Computed values

## monoclinic ordered La<sub>2</sub>Se<sub>1.5</sub>S<sub>0.5</sub>Po (Cm)
PBEsol results
directionally averaged hole effective mass (harmonic mean): 0.396 m_e
G<sub>VRH</sub>: 19.74 GPa
Young's modulus (Voigt–Reuss–Hill average): 52.52 GPa
largest normal-mode wavenumber at the simulation cell's Brillouin-zone center: 232.0 1/cm
enthalpy of mixing ΔH<sub>mix</sub> from the P-3m1 end members La<sub>2</sub>S<sub>2</sub>Po and La<sub>2</sub>Se<sub>2</sub>Po: 5.897 meV per atom
Poisson's ratio (Voigt–Reuss–Hill average): 0.330

## Mg6SeS5 (P-62m)
HSEsol results
calculated E<sub>g</sub>: 4.14 eV

## monoclinic ordered K<sub>0.5</sub>Na<sub>0.5</sub>TlI<sub>2</sub> (P2/m)
SevenNet-l3i5 (machine-learned potential) results
cell volume per atom: 42.8 Å3/atom

## rhombohedral Cs2 F6 In1 Rb1 (R-3)
r2SCAN results
remark: doubtful: the cell is unstable against strain in DFT
elastic stiffness coefficient c<sub>11</sub>: 33.23 GPa
elastic stiffness coefficient c<sub>12</sub>: 45.52 GPa
elastic stiffness coefficient c<sub>13</sub>: 27.17 GPa
elastic stiffness coefficient c<sub>33</sub>: 43.80 GPa
elastic stiffness coefficient c<sub>44</sub>: 0.70 GPa

## rhombohedral Rh (R-3m)
GFN1-xTB (tight binding) results
remark: without LO-TO splitting
highest-frequency Γ mode without LO–TO splitting: 177 1/cm

## monoclinic Au6 In1 (C2/m)
PET-OMAD-S (machine-learned potential) results
elastic-constant Debye temperature T<sub>D</sub>: 137.5 K

## Ti4NbMo3N4 (I4mm)
SevenNet-l3i5 (machine-learned potential) results
incompressibility: 278 GPa

## Nb3VPt6Zn2 (I4mm)
SevenNet-0 (machine-learned potential) results
cell volume per atom: 15.8 Å3/atom

## monoclinic Ge1 Mo1 Si1 (C2/c), at the lattice parameters of TiGeSi
PBEsol results
N(E) within ~0.2 eV of E<sub>F</sub>: 0.183 states/eV per atom
free-carrier plasma energy averaged over all directions: 1.600 eV
⟨ρλ⟩ (orientational average): 62.50 10⁻¹⁶ Ω m²

## tetragonal Ge1 S2 (I-42d), at 2 gigapascals
r2SCAN results
remark: without LO-TO splitting
highest-frequency Γ mode without LO–TO splitting: 413 1/cm

## rhombohedral K3 Se1 Ta1 Te3 (R3m)
HSE06 results
average electron effective mass: 0.97 m_e

## monoclinic ordered ZnGa<sub>0.5</sub>Al<sub>0.5</sub> (C2/m), at 8 gigapascals
AM05 results
N(E) within ~0.2 eV of E<sub>F</sub>: 0.288 states/eV per atom
⟨v<sub>F</sub>⟩: 13.78 10⁵ m/s

## ilmenite-type LiNbO<sub>3</sub> (R-3)
PBEsol results
static dielectric constant κ: 22.2
experiment: LiNbO3 (R3c): static permittivity = 28 (single crystal, 298 K, component along modulating field)

## Zr2CuSn (P4/mmm)
SevenNet-l3i5 (machine-learned potential) results
lowest zone-center optical phonon frequency (negative if imaginary): 58.84 1/cm

## trigonal Ir1 Mg6 Pd2 (P-3m1)
PET-OMAD-S (machine-learned potential) results
incompressibility: 71 GPa

## cubic Li<sub>3</sub>Sb, (001) in-plane biaxial strain of +1%
HSE06 results
calculated E<sub>g</sub>: 1.12 eV
experiment: unstrained Li3Sb (β, Fm-3m): band gap = 1.25 eV

## orthorhombic Al2 Ga2 N3 P1 (Cmm2)
PBEsol results
remark: doubtful: the gap is so narrow that the bands may be inverted
directionally averaged hole effective mass (harmonic mean): 0.327 m_e

## trigonal Ba3 O2 P2 Te6 (P-3m1)
MACE-MPA-0+D3(BJ) (machine-learned potential) results
elastic stiffness coefficient c<sub>44</sub>: 9.11 GPa
Poisson's ratio (Voigt–Reuss–Hill average): 0.414

## monoclinic Bi1 Ga1 O3 (Cm), at 12 gigapascals
LDA results
cell volume per atom: 11.3 Å3/atom

## orthorhombic Ba2 Pd1 Sr3 (Immm), -2.4% (001) biaxial strain, out-of-plane dimension fixed
r2SCAN+SOC results
calculated E<sub>g</sub>: 0.00 eV

## SrSiO3 (Pm-3m)
RPA@r2SCAN results
formation energy per atom: -3.06 eV atom⁻¹
experiment: SrSiO3 (C2/c): formation enthalpy = -1633 kJ/mol (298 K, Kubaschewski's thermochemical tables)

## orthorhombic Ca1 O5 V2 (Pmmn)
SOGGA results
magnetic moment: 0.00 μ_B/atom

## monoclinic ordered PbS<sub>0.2</sub>Se<sub>0.8</sub> (C2/m)
PBEsol results
lowest zone-center optical phonon frequency (negative if imaginary): 40.23 1/cm
directionally averaged lattice thermal conductivity κ<sub>L</sub> at room temperature: 1.621 W m⁻¹ K⁻¹
lattice thermal conductivity (κ<sub>xx</sub> + κ<sub>yy</sub> + κ<sub>zz</sub>)/3 at room temperature with one isotope per element: 1.625 W m⁻¹ K⁻¹

## monoclinic ordered Sc<sub>0.25</sub>In<sub>0.25</sub>Al<sub>0.5</sub>N (P2/m)
PET-OMAD-S (machine-learned potential) results
G<sub>VRH</sub>: 139.6 GPa
Young's modulus (Voigt–Reuss–Hill average): 345.4 GPa
Poisson's ratio (Voigt–Reuss–Hill average): 0.238
v<sub>L</sub> (polycrystal): 8.530 km/s
speed of sound (shear waves, polycrystal): 5.004 km/s
elastic-constant Debye temperature T<sub>D</sub>: 765.4 K